Computed values

| formula | case | experimental value | functional | calculated direct band gap [eV] |
|---|---|---|---|---|
| wurtzite boron phosphide | +3% strain along the [0001] axis, no transverse cell relaxation | BP (F-43m): smallest direct gap 4.25 eV (film, photo- and electroreflectance) | GFN1-xTB (tight binding) | 2.054 |